Calculations on tetragonal FeSc₂Mg in P4/mmm (+2% biaxial strain in the (001) plane, other dimensions held) with SevenNet-0 (machine-learned potential) yield a lowest optical-branch frequency at the BZ center (negative for an imaginary mode) of 27.22 cm-1.

Calculations on cubic MgLi₃O in Pm3̄m with DFT-PBEsol yield a volume of 13.6 Å³ per atom.

With DFT (LDA), we obtain for Sc8AlInBi2N4 in Imm2 (+3% biaxial strain in the (001) plane) a mean density of states in a window of roughly ±0.4 eV centred on E_F of 0.519 states/eV per atom.

With DFT-HSE06, we obtain for hexagonal HfGa₂CdO₆ in P6̄m2 a mean density of states in a window of roughly ±0.2 eV centred on E_F of 0.075 states/eV per atom.

Calculations on L12 Al₃Nb with DFT-PBEsol yield a heat of formation of -0.26 eV per atom. Experimentally, Al3Nb (I4/mmm) has a formation enthalpy of -28.4 kcal/mol (298 K).

With DFT (LDA), we obtain for tetragonal SnZnMn₆N₂ in P4/mmm a magnetization M of 0.55 μB/atom.

Calculations on cubic CrRb₃Te₄ in I4̄3m with SevenNet-l3i5 (machine-learned potential) (remark: without LO-TO splitting) yield a maximum zone-center phonon frequency (no LO-TO splitting) of 259 cm-1.

Calculations on trigonal Cu₂Ti₂Co in P3̄m1 with MACE-MPA-0 (machine-learned potential) yield a C11 of 144.3 GPa, a C12 of 108.0 GPa, a C13 of 99.97 GPa, a C33 of 193.6 GPa and a C44 of 18.51 GPa.

Calculations on Ba4Pd4Li3CdZn4 in R3m with BEEF-vdW yield a heat of formation of -0.43 eV per atom.

With r2SCAN+D3(BJ), we obtain for monoclinic Sn₃Zr₂Se₁₀ in C2/m a volume of 26.2 Å³ per atom.

Calculations on orthorhombic HfWNb₂O₈ in Cmmm with r2SCAN+D3(BJ) yield a heat of formation of -2.75 eV per atom.

With DFT-r2SCAN, we obtain for orthorhombic CuAu₃ in Pmmn (-1.6% biaxial strain in the (001) plane) a lattice parameter along the a axis of 4.616 Å, a lattice constant b of 5.503 Å, a cell parameter along the c axis of 5.041 Å, a crystallographic density D_x of 16.97 g/cm^3, a mean nearest-neighbor separation of 2.750 Å and a shortest bond length from Cu to its first coordination sphere of 2.753 Å.

Calculations on CuAu-ordered Ga2PAs in P-4m2 (+2% biaxial strain in the (001) plane) with GW (G0W0@PBE) yield a calculated E_g of 1.33 eV. Measurements on unstrained Ga2PAs (alloy, F-43m) find a band gap of 2.0 eV (300 K).

With PET-OMat-S (machine-learned potential), we obtain for orthorhombic TiCaN₂ in Pmmn an incompressibility of 121 GPa.

With PET-OMat-S (machine-learned potential), we obtain for Ga4P3N in Pm-3m an incompressibility of 105 GPa.

Calculations on Co2Ni3Al3 in P4/mmm with DFT-PBEsol yield a volume of 11.2 Å³ per atom.

Calculations on LiHS in Pmc21 with GW (G0W0@r2SCAN) yield a calculated E_g of 6.13 eV.

With DFT-HSE06, we obtain for tetragonal AlHgY₂ in P4/mmm (on the lattice of Y2ZnAl) a mean density of states in a window of roughly ±0.2 eV centred on E_F of 0.311 states/eV per atom and an average v_F of 5.919 10⁵ m/s.

With DD-RSH-CAM, we obtain for Lu2SeO5 in Aem2 (on the lattice of Bi2SeO5) a calculated E_g of 7.21 eV.

Calculations on tetragonal Ni₂PtMn in P4/mmm with DFT-HSE06 (remark: doubtful) yield a magnetization M of 1.44 μB/atom.

With DFT (LDA), we obtain for orthorhombic MnCa₂Se₃ in Cmcm (spins alternating (001) planes) (remark: doubtful: it includes the strain energy of another functional's geometry) an energy relative to the FM-initialized state of -62.98 meV per Mn atom.

With rev-vdW-DF2, we obtain for SO2 in Aea2 (+2% uniaxial strain along [010]) a volume of 17.4 Å³ per atom. In experiments on unstrained SO2 (Aea2), the volume is 18.45 Å³/atom (143 K, diffraction).

Calculations on cubic Li₄HF₃ in Pm3̄m with PET-MAD-S 1.6+D3(BJ) (machine-learned potential) yield a lowest optical-branch frequency at the BZ center (negative for an imaginary mode) of 258.0 cm-1.

Calculations on tetragonal PdNi₃ in I4/mmm with DFT-PBEsol yield a mean density of states in a window of roughly ±0.2 eV centred on E_F of 1.621 states/eV per atom, a spin polarization near E_F of -79.95 %, a G_VRH of 94.64 GPa, a Young's modulus (Voigt–Reuss–Hill average) of 248.1 GPa, a C11 of 296.9 GPa and a C12 of 182.6 GPa.